Calculated properties

Q: What does Tersoff (force field) give for SiGe (space group No. 44) (under biaxial strain of -2.25% in the (100) plane)?
A: The average volume per atom is 20.6 Å³ per atom.

Q: What does DFT (PBEsol) give for Li4YVO6 (space group No. 5)?
A: The average volume per atom is 9.4 Å³ per atom.

Task: estimate the rigid-ion Morse (force field) result for GeSi3O8 (space group Cmmm) (-0.5% biaxial strain in the (001) plane).
Answer: average volume per atom 8.6 Å³ per atom

Task: estimate the PET-OMat-S (machine-learned potential) result for NbWCo4 (space group P-6m2).
Answer: average volume per atom 12.4 Å³ per atom

Q: What does SevenNet-l3i5 (machine-learned potential) give for Co2ZrSi2 (space group I4/mmm)?
A: The average volume per atom is 13.6 Å³ per atom.

Q: What does DFT (PBEsol) give for NbCoAl (space group No. 38) (uniaxial strain ε = -1% along [010])?
A: The average volume per atom is 13.6 Å³ per atom.

Task: estimate the SevenNet-l3i5 (machine-learned potential) result for hexagonal FeTe (space group P63/mmc).
Answer: average volume per atom 18.5 Å³ per atom
In the lab, it shows a volume of 17.67 Å³/atom (diffraction).

Q: What does DFT (PBEsol) give for CaAl2Si2 (space group No. 164) (under biaxial strain of +1% in the (0001) plane)?
A: The average volume per atom is 20.9 Å³ per atom.
Experimentally, unstrained CaAl2Si2 (P-3m1) has a volume of 21.11 Å³/atom (diffraction).

Task: estimate the DFT (PBE) result for GeSiO4 (space group Cmmm).
Answer: average volume per atom 8.9 Å³ per atom

Q: What does DFT (PBE) give for Li2PtGa (space group No. 216)?
A: The average volume per atom is 14.0 Å³ per atom.
When it is measured, the volume is 13.97 Å³/atom (diffraction).

Q: What does rigid-ion Morse (force field) give for MgZn3O4 (space group Cm) (-1% uniaxial strain along [001])?
A: The average volume per atom is 11.7 Å³ per atom.

Q: What does DFT (PBE) give for ScAlO3 (space group No. 161)?
A: The average volume per atom is 10.0 Å³ per atom.
When ScAlO3 (Pnma) is measured, the volume is 9.30 Å³/atom (293 K, diffraction).

Task: estimate the PET-OMAD-S (machine-learned potential) result for Sn5Si7 (space group No. 8) (under biaxial strain of +2% in the (001) plane).
Answer: average volume per atom 26.1 Å³ per atom

Task: estimate the DFT (PBE) result for Ca3Zr2O7 (space group No. 139).
Answer: average volume per atom 14.4 Å³ per atom

Q: What does DFT (PBEsol) give for InGaN2 (space group No. 115) (uniaxial strain ε = +2% along [100])?
A: The average volume per atom is 13.4 Å³ per atom.

Q: What does DFT (PBEsol) give for Li2SrNb2O7 (space group Cmcm) (-1% uniaxial strain along [010])?
A: The average volume per atom is 11.6 Å³ per atom.
In the lab, unstrained Li2SrNb2O7 (Cmcm) shows a volume of 11.74 Å³/atom (diffraction).

Q: What does DFT (PBE) give for AuAg (space group No. 74)?
A: The average volume per atom is 17.8 Å³ per atom.

Task: estimate the PET-MAD-S 1.6+D3(BJ) (machine-learned potential) result for Mo4Se5S3 (space group No. 8) (uniaxial strain ε = -0.5% along [010]).
Answer: average volume per atom 19.6 Å³ per atom

Task: estimate the r2SCAN meta-GGA result for In5Al2GaTe8 (space group No. 5).
Answer: average volume per atom 32.2 Å³ per atom

Q: What does PET-MAD-S 1.6 (machine-learned potential) give for La2AlRuO6 (space group P4/mmm) (at 3 GPa)?
A: The average volume per atom is 11.4 Å³ per atom.

Task: estimate the DFT (PBEsol) result for BAlP2 (space group No. 115).
Answer: average volume per atom 15.7 Å³ per atom

Q: What does PET-OMAD-S+D3(BJ) (machine-learned potential) give for wurtzite InAs (space group P63mc)?
A: The average volume per atom is 27.4 Å³ per atom.
As measured, InAs (F-43m) has a volume of 27.79 Å³/atom (diffraction).

Task: estimate the DFT (PBE) result for CSiO4 (space group No. 82).
Answer: average volume per atom 10.8 Å³ per atom

Q: What does PBE+U give for GdRh6Si4 (space group No. 187)?
A: The average volume per atom is 14.7 Å³ per atom.